Calculated properties

rhombohedral perovskite cesium germanium chloride
functional: optB86b-vdW
atomic volume: 31 Å³ per atom

titanium nitride
functional: vdW-DF3-opt2
atomic volume: 9 Å³ per atom
expt.: volume 9.51 Å³/atom (diffraction)